Within PBEsol, Sc5InN6 (C2/m) is found to have a hole mass (harmonic mean over directions) of 0.488 m_e.
The (111) surface of α-Sn (Fd-3m) (15.1 Å film, hydrogen-capped) was studied in PET-OMat-S (machine-learned potential), where its surface energy relative to the bulk and H2 molecules equals 0.349 J/m².
Within r2SCAN, a γ-triphosphorus pentanitride(100) slab (3.9 Å film) is found to have an ionization energy of 5.12 eV.
Within GFN1-xTB (tight binding), In2GaAlN4 (Cm) is found to have an energy of mixing from Ga3AlN4 and In3AlN4 in the Cm structure of -34.42 meV/atom.
Within PBE+D3(BJ), Bi3SbSeTe5 (No. 6) (remark: doubtful: the gap is so narrow that the bands may be inverted) is found to have a mean electron mass of 0.12 m_e.
The (11-20) surface of InGaNAs (R3m) (7.6 Å film) was studied in PET-OMat-S (machine-learned potential), where its surface energy equals 0.55 J/m2.
Within revPBE, Sn2InSbSe5 (No. 8) is found to have a calculated band gap of 0.00 eV.
a face-centered cubic palladium(001) slab (5.8 Å film) was studied in PW91, where its calculated band gap equals 0.00 eV. Experimentally, bulk Pd (Fm-3m) has a band gap of 0 eV (a metal, no gap).
Within PBEsol, TiTaGe2Si2 (No. 22) is found to have an energy of formation of -0.50 eV/atom.
InCu3O2 (No. 166) was studied in PBEsol, where its density of states within about 0.4 eV of the Fermi level equals 0.113 states/eV per atom.
A 2D sheet of ScHO2 (No. 36) (1 layer) was studied in rev-vdW-DF2, where its electron affinity equals 1.59 eV.
Within PBE, a (10-10) slab of magnesium telluride (MgTe) (No. 181) (6.5 Å film) is found to have an ionization energy of 5.33 eV.
a PtNiAl2(100) slab (No. 31) (8.3 Å film) was studied in PBE, where its surface energy equals 1.60 J/m2.
Within PBE, a Ta5NbN6(10-10) slab (No. 189) (4.5 Å film) (remark: doubtful: it includes the strain energy of another functional's geometry) is found to have a surface energy of 3.37 J/m2.
Within r2SCAN+D3(BJ), the Te_I defect (next to 2 Cd) in CdMgBr2I2 (No. 25) (1 in 8) is found to have a net spin moment of the cell of 1 μB and a largest spin moment on one atom of 0.480 μB.
Within HSE06@PBE, the (001) surface of ZnSnO3 (C2/m) (7.7 Å film) is found to have a calculated smallest direct gap of 3.197 eV. When bulk ZnSnO3 (R-3) is measured, the optical gap is 3.7 eV (at an unstated temperature, by optical absorption).
Within HSEsol, Ga4GeS8 (No. 12) is found to have a calculated band gap of 1.41 eV.
Within PBEsol, CaZrAl2Pb2 (No. 107) (remark: doubtful: it includes the strain energy of another functional's geometry) is found to have an energy of formation of -0.21 eV/atom.
Within PBE+D3(BJ), the O_F defect in Li2F (No. 164) (1 in 9) is found to have a density of states within about 0.4 eV of the Fermi level of 0.119 states/eV per atom.
Within PET-OMat-S+D3(BJ) (machine-learned potential), Bi2Sb4Se3Te6 (No. 12) is found to have a lowest optical phonon at the zone centre (negative if imaginary) of 34.12 cm⁻¹.
a Na2MgCl4(100) slab (No. 55) (13.7 Å film) was studied in PBEsol+D3, where its ionization energy equals 6.48 eV.
Within AM05, B substituting for Ga in InGaN2 (P3m1) (1 in 9) (remark: doubtful: the result may have an error that comes from the set-up or the analysis) is found to have a calculated widest gap near the Fermi level of 0.400 eV. In experiments on In0.5Ga0.5N (alloy, wurtzite, P63mc), the band gap is 1.75 eV (film, 295 K, optical absorption).
Within r2SCAN+rVV10, GeSi2 (No. 156) is found to have a volume of 20.8 Å³/atom.
Within PBE+D3(BJ), WMo3Se3S3Te2 (No. 6) is found to have a lattice constant a of 5.650 Å, a lattice constant b of 3.283 Å and a lattice constant c of 12.91 Å.
Within PET-MAD-S 1.6 (machine-learned potential), the neutral V_Mo defect (site 1 of 2) in molybdenum mononitride (MoN) (No. 194) (32-atom cell, N-rich) is found to have a defect formation energy of -0.45 eV.
Within PET-MAD-S 1.6 (machine-learned potential), In8N2SbPAs4 (P1) is found to have a volume of 25.1 Å³/atom.
Within MACE-MPA-0 (machine-learned potential), CuSn4 (No. 68) is found to have a volume of 24.6 Å³/atom.
The (100) surface of ScTaO4 (I-4m2) (3.9 Å film) was studied in HSE06, where its calculated band gap equals 5.81 eV.
Within PBEsol, a 2D sheet of BiSb3Te6 is found to have an electron affinity of 3.99 eV.
a Sn2GeSeTe2(11-20) slab (No. 156) (8.5 Å film) was studied in revPBE (remark: doubtful: it includes the strain energy of another functional's geometry), where its surface energy equals 0.08 J/m2.
Within MACE-MPA-0 (machine-learned potential), LiGaSSe (No. 156) is found to have an elastic constant C44 of 17.93 GPa, a Poisson's ratio (Hill average) of 0.298, a longitudinal speed of sound in a polycrystal of 4.548 km/s, a transverse speed of sound in a polycrystal of 2.438 km/s and an elastic Debye temperature of 308.7 K.
Within PBEsol, the neutral V_Ti defect in HfZrTiN3 (No. 156) (24-atom cell, from the pure elements) is found to have a defect formation energy of 3.59 eV.